rhombohedral ScInO3 in R32 was studied in HSE06 hybrid DFT, where its calculated band gap equals 4.5 eV.
Within GGA-PBE, orthorhombic NbMo in Imma (using the WMo cell parameters) is found to have a calculated band gap of 0.0 eV.
hexagonal Ni6CSi2 in P-62m was studied in GGA-PBEsol, where its calculated band gap equals 0.0 eV.
Within PBE0@PBE, trigonal Al2GaP2As in P3m1 ((10-10) biaxial strain, ε = -1.5%) is found to have a calculated band gap of 2.4 eV.
tetragonal HfZrGe2O8 in I-4 ((100) biaxial strain, ε = +1%) was studied in HSE06@PBE, where its calculated band gap equals 5.8 eV.
Within GGA-PBE, tetragonal PbTiO3 in P4mm (+1.5% uniaxial strain along [110], other dimensions held) is found to have a calculated band gap of 1.9 eV.
orthorhombic perovskite barium titanate ((100) biaxial strain, ε = +2.4%) was studied in GGA-PBEsol, where its calculated band gap equals 2.4 eV. When unstrained BaTiO3 (tetragonal, P4mm) is measured, the band gap is 3.2 eV (approximate).
Cs2PbSnCl6 in P4/m (-1% uniaxial strain along [110]) was studied in r2SCAN meta-GGA, where its calculated band gap equals 1.7 eV.
orthorhombic CdZnSSe in Pmc21 (uniaxial [010] strain of +2.4%) was studied in PBE0@PBE, where its calculated band gap equals 2.7 eV. In the lab, Cd0.5Zn0.5S0.5Se0.5 (wurtzite, P63mc) shows a band gap of 2.43 eV (film, 300 K, optical transmission).
Within HSE06@PBE, rock-salt RbBr in Fm-3m (at 3 GPa) is found to have a calculated band gap of 5.8 eV. In experiments on RbBr (rocksalt, Fm-3m) at ambient pressure, the band gap is 7.4 eV.
Within AM05, trigonal Ga2AlPAs2 in P3m1 (biaxially strained by +1.5% in the (11-20) plane, cell otherwise fixed) is found to have a calculated band gap of 0.8 eV.
Within GGA-PBEsol, In4P2AsSb in P-4m2 (+0.75% biaxial strain in the (001) plane) is found to have a calculated band gap of 0.0 eV.